When silver bifluoride [#166] (on the lattice of NaHF2) is calculated with HSE06@PBE, the calculated electronic band gap is 3.4 eV.

We ran GGA-PBEsol on Ni3Sn2Sb2 [#8] and found that its near-Fermi-level density of states (DOS, window half-width ≈ 0.2 eV) is 0.413 states/eV per atom.

We ran rev-vdW-DF2 on Ir3VO6 [#146] and found that its maximum site-projected spin moment is 1.784 Bohr magnetons.

When SnSi5C6 [#8] (-2% biaxial strain in the (001) plane) is calculated with GGA-PBE, the unit-cell parameter a is 5.396 angstrom, the lattice parameter b is 9.346 angstrom, the c lattice constant is 5.510 angstrom, the D_calc is 4.187 g/cm3, the mean nearest-neighbor separation is 1.887 angstrom and the minimum first-shell distance around C is 1.845 angstrom.

When ZnSn2GeO4 [#8] is calculated with rev-vdW-DF2 (remark: doubtful), the direction-averaged hole mass mh (harmonic mean) is 1.532 m₀.

When ordered Ga0.5Al0.5N [#156] is calculated with GGA-PBE, the effective mass of electrons is 0.23 m₀.

We ran GGA-PBEsol on AgLi3H8N4 [#82] (-3% biaxial strain in the (001) plane) (remark: doubtful) and found that its direction-averaged hole mass mh (harmonic mean) is 2.507 m₀.

We ran DFT-LDA on wurtzite AlN [P63mc] and found that its isotropic Poisson ratio (VRH) is 0.255, its hardness (Vickers, empirical estimate) is 18.69 GPa, its speed of sound (longitudinal, polycrystalline) is 10.65 km s⁻¹, its isotropic aggregate VS is 6.112 km s⁻¹ and its Debye temperature from elastic wave velocities is 929.8 K. When AlN (P63mc) is measured, the Poisson's ratio is 0.234 (polycrystal, ultrasonic), the Knoop hardness is 1230 kgf/mm², or 12.06 GPa (100 g load), the longitudinal speed of sound is 10127 m/s, or 10.127 km/s (wurtzite), the transverse speed of sound is 6333 m/s (wurtzite) and the Debye temperature is 966 K (single crystal, from elastic constants, average of measured single-crystal elastic constants).

When PbBe2Ge2 [#129] (+4.5% uniaxial strain along [100], other dimensions held) is calculated with DFT-LDA, the elastic strain energy is 10.12 meV atom⁻¹ and the uniaxial stress (+ tensile, − compressive) is 4.140 GPa.

We ran PBE+U on LiMn3O4 [#12] and found that its formation energy from the elements is -2.1 eV/atom.

When a 2D form of ordered SnS0.5Se0.5 is calculated with GGA-PBEsol, the mean nearest-neighbor separation is 2.625 angstrom, the thickness between the outermost atoms is 2.763 angstrom, the unit-cell parameter a is 4.133 angstrom, the lattice parameter b is 4.229 angstrom and the average Sn-site bond length (first coordination sphere) is 2.826 angstrom.

When CoNi5Al6 [#10] (-2.4% biaxial strain in the (001) plane, other dimensions held) is calculated with EAM (force field), the elastic strain energy is 16.46 meV atom⁻¹ and the mean in-plane stress σ∥ (positive = tensile) is -10.02 GPa.